Calculated properties

Crystal; Symmetry; Case; observed; Functional; Result
beta-HfMo2O8; C2/c, no. 15; -; a = 11.414, b = 7.91, c = 7.439 Å (powder X-ray diffraction, on the paper's own axes); HSE06; "cell parameter a 11.33 Å; unit-cell edge length b 8.012 Å; c 7.453 Å; density ρ 5.785 g/cm^3; mean distance to the closest neighbouring atom 1.816 Å; lattice parameter β (conventional cell) 122.3 deg"
Fr2AgAsCl6; Fm-3m, no. 225; (001)-plane biaxial strain: -1.2%; -; DD-RSH-CAM; calculated energy band gap 2.94 eV
MgZn2STe2; Imm2, no. 44; -; -; PBEsol; volume 26.2 Å³/atom
KHBr2; R-3m; -; -; HSE06; softest optical mode frequency at q = 0 (negative if unstable) 51.58 cm⁻¹